DFT results

DFT-r2SCAN gives As₃Ga₇NP₃ (R3m, no. 160) a lattice parameter a of 3.842 Å, a lattice constant c of 65.78 Å, a volumetric mass density of 4.857 g/cm^3 and an average nearest-neighbor distance of 2.299 Å. Experimentally, RuSc6Te2 (P-62m) has a = 7.689, c = 3.835 Å (polycrystal, 1.5 K, neutron diffraction). DFT-r2SCAN predicts that RuSc₆Te₂ (P6̄2m, no. 189) has a lattice parameter a of 7.743 Å, a lattice constant c of 3.847 Å, a volumetric mass density of 5.205 g/cm^3, an average nearest-neighbor distance of 2.854 Å, a shortest center-to-vertex distance in the Sc coordination polyhedron of 2.663 Å and a distance from Sc to its farthest first-shell neighbor of 3.483 Å. HSE06+D3 gives C4H16B5NO11 (P1) (-0.75% biaxial strain in the (001) plane) a lattice parameter a of 8.829 Å, a b-axis lattice constant of 9.296 Å, a lattice constant c of 9.736 Å, a volumetric mass density of 1.521 g/cm^3, an average nearest-neighbor distance of 1.150 Å and a shortest center-to-vertex distance in the B coordination polyhedron of 1.347 Å. Experimentally, CF4 (C2/c) has a = 8.435, b = 4.32, c = 8.48 Å (diffraction, on the paper's own axes). HSE06+D3 gives α-CF₄ a lattice parameter a of 8.522 Å, a b-axis lattice constant of 4.309 Å, a lattice constant c of 8.379 Å, a volumetric mass density of 2.179 g/cm^3, an average nearest-neighbor distance of 1.326 Å and a lattice angle β of the conventional cell of 119.3 deg. DFT-PBEsol gives Fe₆Mn (C2/m, no. 12) (uniaxial strain ∥ [010]: +3%) (remark: not the ground state; doubtful) a lattice parameter a of 10.50 Å, a b-axis lattice constant of 2.484 Å, a lattice constant c of 5.926 Å, a volumetric mass density of 9.017 g/cm^3, an average nearest-neighbor distance of 2.399 Å and a shortest center-to-vertex distance in the Fe coordination polyhedron of 2.392 Å. In experiments on unstrained B2Pu (AlB2 type, P6/mmm), a = 3.18 Å. In experiments on unstrained B2Pu (P6/mmm), the density is 12.674 g/cm³ (X-ray density). DFT-PBEsol predicts that AlB2-type B₂Pu (uniaxial strain ∥ [0001]: +2%) (remark: not the ground state) has a lattice parameter a of 3.096 Å, a lattice constant c of 4.020 Å, a volumetric mass density of 13.22 g/cm^3, an average nearest-neighbor distance of 2.088 Å, a shortest center-to-vertex distance in the Pu coordination polyhedron of 2.690 Å and a distance from Pu to its farthest first-shell neighbor of 2.690 Å. DFT-PBEsol gives CoNiSc₆ (Pmmm, no. 47) (uniaxial strain ∥ [010]: -1.2%) a lattice parameter a of 3.153 Å, a b-axis lattice constant of 6.242 Å, a lattice constant c of 7.881 Å, a volumetric mass density of 4.147 g/cm^3, an average nearest-neighbor distance of 2.780 Å and a shortest center-to-vertex distance in the Sc coordination polyhedron of 2.662 Å. Experiment gives unstrained SrTiO3 (isometric, Pm-3m) a density of 5.13 g/cm³ (single crystal). Experiment gives unstrained SrTiO3 (perovskite, Pm-3m) a = 3.905 Å (298 K). DFT-PBEsol gives cubic SrTiO3 (Pm-3m) (+1.2% biaxial strain in the (111) plane) a lattice parameter a of 3.913 Å, a volumetric mass density of 5.088 g/cm^3, an average nearest-neighbor distance of 2.115 Å, a shortest center-to-vertex distance in the Ti coordination polyhedron of 1.956 Å, a distance from Ti to its farthest first-shell neighbor of 1.956 Å and a relative change in the (111) interplanar spacing of -0.754 %. DFT-PBEsol gives Fe₄GeHf₅ (P4/mmm, no. 123) a lattice parameter a of 3.050 Å, a lattice constant c of 16.77 Å, a volumetric mass density of 12.65 g/cm^3 and an average nearest-neighbor distance of 2.703 Å. DFT-r2SCAN gives MoSi₄Ti₃ (Pmmm, no. 47) a lattice parameter a of 3.522 Å, a b-axis lattice constant of 4.351 Å, a lattice constant c of 7.514 Å, a volumetric mass density of 5.074 g/cm^3, an average nearest-neighbor distance of 2.571 Å and a shortest center-to-vertex distance in the Ti coordination polyhedron of 2.567 Å. r²SCAN+rVV10 predicts that HfSe₄W (P2/m, no. 10) has a lattice parameter a of 6.128 Å, a b-axis lattice constant of 3.528 Å, a lattice constant c of 6.229 Å, a volumetric mass density of 8.362 g/cm^3, an average nearest-neighbor distance of 2.580 Å and a lattice angle β of the conventional cell of 90.14 deg. Experimentally, C12H14Ru (P212121) has a = 5.953, b = 7.958, c = 19.791 Å (single crystal, 100 K, single-crystal X-ray diffraction, on the paper's own axes). r²SCAN+D3(BJ) gives C₁₂H₁₄Ru (P2₁2₁2₁, no. 19) (3 GPa) a lattice parameter a of 5.543 Å, a b-axis lattice constant of 7.530 Å, a lattice constant c of 18.91 Å, a volumetric mass density of 2.183 g/cm^3, an average nearest-neighbor distance of 1.121 Å and a shortest center-to-vertex distance in the H coordination polyhedron of 1.078 Å. DFT-r2SCAN predicts that BiO₆Pb₂Ta (P4/mmm, no. 123) (8 GPa) has a lattice parameter a of 4.158 Å, a lattice constant c of 8.350 Å, a volumetric mass density of 10.35 g/cm^3, an average nearest-neighbor distance of 2.200 Å, a shortest center-to-vertex distance in the Bi coordination polyhedron of 2.079 Å and a distance from Bi to its farthest first-shell neighbor of 2.258 Å. DFT-r2SCAN gives Cl₆CsFeMn (P312, no. 149) (remark: not the ground state) a lattice parameter a of 6.419 Å, a lattice constant c of 7.849 Å, a volumetric mass density of 2.705 g/cm^3 and an average nearest-neighbor distance of 2.534 Å. DFT-r2SCAN gives Ti4GaC2S (P-6m2) a lattice parameter a of 3.136 Å, a lattice constant c of 12.27 Å, a volumetric mass density of 5.042 g/cm^3 and an average nearest-neighbor distance of 2.262 Å. DFT-HSE06 gives LiY2RuO6 (C2/m) (at 5 GPa) a lattice parameter a of 9.408 Å, a b-axis lattice constant of 5.266 Å, a lattice constant c of 5.342 Å, a volumetric mass density of 5.827 g/cm^3, an average nearest-neighbor distance of 1.979 Å and a shortest center-to-vertex distance in the O coordination polyhedron of 1.918 Å.